First-principles data

1. KCa4AsO3 [P-6m2, no. 187], under biaxial strain of -3% in the (10-10) plane, other dimensions fixed: GGA-PBEsol calculated E_g (direct) 1.740 eV
2. alpha-HfNBr, pressure: 8 GPa: GW (G₀W₀@PBE) calculated E_g (direct) 3.224 eV
3. trirutile MgTa2O6: GGA-PBEsol calculated E_g (direct) 2.933 eV [experiment: band gap 4.28 eV (absorption edge in optical transmission)]
4. 24R-SiC [R3m], +0.75% biaxial strain in the (0001) plane: GFN1-xTB (tight binding) calculated E_g (direct) 2.833 eV [experiment: unstrained SiC (3C, F-43m): smallest direct gap 6.0 eV (298 K)]
5. perovskite KZnF3 [Pm-3m]: GGA-PBEsol calculated E_g (direct) 5.446 eV
6. Nb3N5 [Cmcm], +1.2% uniaxial strain along [100]: vdW-DF-C09 calculated E_g (direct) 0.939 eV
7. BaSeO4 [F-43m, no. 216]: HSE06@PBE calculated E_g (direct) 5.272 eV
8. MgCd2ZnSe4 [Pm, no. 6]: HSE06@PBE calculated E_g (direct) 1.812 eV
9. InGaAlSb3 [Cm, no. 8], initial structure: Cm (No. 8), variant 2: LAK calculated E_g (direct) 0.986 eV
10. BaSrHf2O6 [Imm2, no. 44], strained +2.25% in shear between [100] and [010]: GGA-PBEsol calculated E_g (direct) 3.867 eV
11. In2AlGaO6 [Cm, no. 8], under biaxial strain of -4.5% in the (100) plane, other dimensions fixed: GGA-PBEsol calculated E_g (direct) 2.599 eV
12. PbGeSiN4 [Pm]: PBE0@PBE calculated E_g (direct) 2.348 eV
13. ordered Sn0.25Si0.75 [Fmm2, no. 42]: GGA-PBE (remark: doubtful: the gap is so narrow that the bands may be crossed or inverted) calculated E_g (direct) 0.286 eV
14. Mg2Cd2I5Cl3, sheet: HSE calculated E_g (direct) 3.249 eV
15. orthorhombic tridymite (SiO2) [C222_1, no. 20], uniaxially strained by +1.2% along [100]: HSE06@PBE calculated E_g (direct) 7.324 eV [experiment: unstrained SiO2 (P42/mnm): optical gap 8.75 eV (single crystal, 290 K, optical absorption threshold)]
16. CsRbZrF6 [P-3m1, no. 164], uniaxially strained by -1.5% along [1-100]: HSE06@PBE calculated E_g (direct) 9.586 eV